Crystal, Symmetry, System, Theory, Remark, Result, measured
vacancy-ordered double perovskite Cs2SnBr6, Fm-3m, "(111) surface, 12.5 Å film", HSE06@PBE, -, conduction band minimum below the vacuum level 4.5 eV, -
trigonal GeSi₂, P3m1, "Al dopant on a Ge site (site 2 of 2), 1 in 8", HSEsol, doubtful, total spin moment per cell 0.000 μB; largest local magnetic moment (spin contribution) 0.000 μB, -
AgP2, P21/c, -, PBE, doubtful: it includes the strain energy of another functional's geometry, formation energy 0.0 eV/atom, "formation enthalpy -44.8 kJ/mol (298 K, relative to white phosphorus)"
MgZnO2, P3m1, -, LAK, -, calculated energy gap 2.5 eV, Mg0.5Zn0.5O (alloy): band gap 4.5 eV (film)
trigonal InAg₃, P3̄m1, "neutral Ag on the In site, 36-atom cell", LDA, doubtful, electronic density of states near the Fermi level (within about 0.4 eV) 0.308 states/eV per atom, -
(100) rutile VO₂ surface, -, 6.8 Å film, PBE, -, electronic density of states near the Fermi level (within about 0.2 eV) 0.387 states/eV per atom; degree of spin polarisation around EF 97.00 %; largest local magnetic moment (spin contribution) 1.438 μB, -
monoclinic ordered W₀.₅Mo₀.₅SSe, Cm, "two-dimensional crystal, 2 layers", LDA, doubtful, conduction band minimum below the vacuum level 4.3 eV, -
monoclinic ordered In₀.₂Ga₀.₄Al₀.₄As, Cm, -, PET-MAD-S 1.6 (machine-learned potential), -, B0 64 GPa, -
Nb2OSi, C2, -, PBEsol, -, V/N 14 A^3/atom, -
monoclinic Pb₂SeSO₆, Pm, -, PBEsol, -, "hole effective mass (harmonic mean over directions) 1.871 m_e; Hill shear modulus 20.02 GPa; Young's modulus E in the Hill approximation 53.60 GPa; max. Γ phonon freq. (computed cell) 897.6 1/cm; E_mix (ref. PbSO₃ and PbSeO₃, both P21/m) -0.001 meV/atom", -
orthorhombic ordered Hf₀.₅Ti₀.₅Mo₀.₅W₀.₅O₄, Pmmm, -, MS2, doubtful: it includes the strain energy of another functional's geometry, formation energy -2.6 eV/atom, -
(112̄0) trigonal ZnCuMgO₃ surface, P3m1, 4.8 Å film, PBEsol, -, surface energy σ 1.1 J m⁻², -
1T-PtSe₂, -, "As dopant on a Se site, under +1.6% of biaxial strain in the (0001) plane, 1 in 18", PBE+D3(BJ), -, "lattice parameter a 3.832 Å; c 4.707 Å; ⟨dNN⟩ (dopant site, 3-fold coordination) 2.525 Å; relative variation of the volume per atom -0.176 %", -
ordered W₀.₅Mo₀.₅Si₂, -, "(100) surface slab, about 8 Å thick ({001} on the underlying tetragonal axes), with As for the outermost Si", PBE+SOC, -, electronic density of states near the Fermi level (within about 0.2 eV) 0.724 states/eV per atom, -
HfTiO4, P21, "(001) surface, 10.1 Å film", PBEsol, -, mean distance to the closest neighbouring atom 1.969 Å; z_max − z_min of the slab's atomic positions 9.333 Å; separation of the closest pair of atoms 1.898 Å, -
(110) tetragonal HfTiCN surface, P4/mmm, 6.8 Å film, PBE, -, workfunction 3.1 eV, -
ZrTiO4, Pmn21, "(100) surface, 7.8 Å film", PBE, -, conduction band minimum below the vacuum level 3.6 eV, -
monoclinic Bi₂Sb₄Te₉, C2/m, "two-dimensional crystal, 2 layers", PBE+D3(BJ), -, mean distance to the closest neighbouring atom 3.031 Å; vertical distance between the top and bottom atoms 17.61 Å; average interlayer spacing 10.09 Å, -
orthorhombic AuRbSe, Cmcm, "neutral Rb vacancy defect, under +1.5% of biaxial strain in the (001) plane, 24-atom cell, from the pure elements", LDA, doubtful: it includes the strain energy of another functional's geometry, defect formation enthalpy ΔHf 3.6 eV, -
trigonal IrScAs, P31m, "neutral interstitial N, 27-atom cell, from the pure elements", PBEsol, -, defect formation enthalpy ΔHf 0.2 eV, -
trigonal Zn₂Cd₃MgO₆, P3m1, "neutral Cd vacancy defect (site 3 of 3), 36-atom cell, from the pure elements", PBEsol, doubtful, defect formation enthalpy ΔHf 5.0 eV, -
monoclinic ordered Ge₀.₇Si₀.₃, Cm, "neutral Ge vacancy defect (site 1 of 7), 30-atom cell", PBE, -, total spin moment per cell 0.084 μB; largest local magnetic moment (spin contribution) 0.017 μB, -
rhombohedral HgLiP, R3m, "neutral P vacancy defect, under +3% of biaxial strain in the (111) plane, 24-atom cell", PBE, -, average outward movement of the atoms coordinating the defect site 0.027 Å; maximum change in position of a host atom 0.523 Å, -
tetragonal CrMgK₂F₆, I4/mmm, -, HSE06, -, calculated energy gap 4.4 eV, -
BaNi2Al9, P6/mmm, -, PET-OMat-S (machine-learned potential), -, V/N 18 A^3/atom, -
(100) tetragonal GeSc₂Te₄ surface, I4̄m2, 8.7 Å film, CHGNet 0.3.0 (machine-learned potential), -, surface energy σ 0.2 J m⁻², -
W2SSe3, P2/m, "sheet, 1 layer", PBE, -, hole effective mass (harmonic mean over directions) 0.442 m_e, -
trigonal Al₃CuNi, P3m1, -, MACE-MPA-0 (machine-learned potential), -, V/N 14 A^3/atom, -
InGaPAs, R3m, "(11-20) surface, 8.1 Å film", r2SCAN, -, calculated energy gap 1.5 eV, -
trigonal Sn₂PbC₃, P3m1, "Al dopant on a Sn site (site 2 of 2), 1 in 8", r2SCAN, doubtful, total spin moment per cell 0.222 μB; largest local magnetic moment (spin contribution) 0.020 μB, -
Ti3Co2NiSi2Ge, Pm, -, vdW-DF-cx, doubtful: it includes the strain energy of another functional's geometry, formation energy -0.8 eV/atom, -
monoclinic As₂Te₃, C2/m, -, LDA, -, V/N 27 A^3/atom, "volume 28.35 Å³/atom (300 K, diffraction)"